Benchmark for Ho8CoIn3 (P63mc)

Lattice constant c
- lab: 6.903 Å (X-ray powder diffraction)
- calculated, PBE: 6.983 Å

Lattice constant a
- lab: 10.286 Å (X-ray powder diffraction)
- calculated, PBE: 10.32 Å